Computed values

| crystal | symmetry | case | method | result | lab value |
|---|---|---|---|---|---|
| SrCaRu2O6 | I-42m | -1.2% biaxial strain in the (001) plane | GGA-PBE | magnetic moment per atom 0.38 μB per atom | - |
| V<sub>2</sub>Se<sub>2</sub>Te | - | two-dimensional (2D) nanosheet | GGA-PBEsol | calculated E<sub>g</sub> 0.00 eV | - |
| manganese(II) sulfide | R-3m | -0.8% [0001] uniaxial strain | PBE+rVV10L+U | cell volume per atom 17.8 Å³/atom | unstrained MnS (F-43m): volume = 21.95 Å³/atom (diffraction) |
| Ba<sub>2</sub>HfPbO<sub>6</sub> | P4/mmm | - | LDA | calculated minimum direct band gap 0.810 eV | - |
| CuBiNCl | R3m | - | rev-vdW-DF2 | ΔH<sub>f</sub> 0.11 eV/atom | - |
| MoVS<sub>3</sub>Te | P3m1 | -1.2% (0001) biaxial strain | PBE+D3(BJ) | lattice constant a 3.201 Å; cell length c 12.11 Å; mass density 5.729 g cm⁻³; average nearest-neighbor distance 2.422 Å; shortest center-to-vertex distance in the Te coordination polyhedron 2.705 Å; maximum distance from Te to its first-shell neighbors 2.705 Å | - |
| In<sub>3</sub>Cu<sub>3</sub>Sn<sub>2</sub> | Pmm2 | - | MACE-MPA-0 (machine-learned potential) | minimum optical phonon frequency ω<sub>min</sub> at the Γ point (imaginary modes negative) -43.80 cm⁻¹ | - |
| Ta<sub>2</sub>O<sub>4</sub>S | C2/m | under 3 GPa | GGA-PBEsol | lattice constant a 8.358 Å; b-axis lattice constant 7.322 Å; cell length c 5.849 Å; mass density 5.363 g cm⁻³; average nearest-neighbor distance 1.950 Å; shortest center-to-vertex distance in the O coordination polyhedron 1.853 Å | - |
| HfW<sub>2</sub>TiO<sub>8</sub> | Pm | -1% [010] uniaxial strain | GGA-PBEsol | cell volume per atom 11.2 Å³/atom | - |
| YGaAl<sub>2</sub>N<sub>4</sub> | Pm | - | GGA-PBEsol | isotropic aggregate V<sub>S</sub> 3.770 km/s; Debye temperature (elastic) 543.9 K | - |
| Pb4Al2TaNbO12 | I4/mmm | - | r2SCAN+rVV10 | directionally averaged hole effective mass (harmonic mean) 0.481 m0; VRH shear modulus G 114.9 GPa; E<sub>VRH</sub> 288.5 GPa; elastic stiffness constant C<sub>11</sub> 358.5 GPa; elastic stiffness constant C<sub>12</sub> 123.9 GPa | - |
| PtRuNi<sub>2</sub>Si<sub>4</sub> | Pm | - | revPBE | ΔH<sub>f</sub> -0.53 eV/atom | - |
| NiFe | R-3m | -0.5% [0001] uniaxial strain | GGA-PBE | average DOS within approximately ±0.2 eV of the Fermi level 0.838 states/eV per atom; avg. Fermi velocity v<sub>F</sub> 3.720 10⁵ m/s; spin polarization ratio near the Fermi energy -59.64 %; maximum site-projected spin moment 2.562 Bohr magnetons | unstrained Fe0.5Ni0.5 (alloy, Fm-3m): ordered moment = 2.54 μB (single crystal, for Fe, 300 K, disordered, neutron scattering) |
| WMoSe<sub>4</sub> | - | two-dimensional (2D) nanosheet | r²SCAN | IP 5.40 eV | - |
| SnPb | Fm-3m | - | GGA-PBEsol | bulk modulus K 49 GPa | - |
| ZrTa<sub>4</sub>C<sub>5</sub> | C2/m | +2.4% (001) biaxial strain | PET-OMat-S (machine-learned potential) | strain energy 24.00 meV atom⁻¹; average in-plane stress (σ<sub>xx</sub> + σ<sub>yy</sub>)/2 (tensile > 0) 13.41 GPa | - |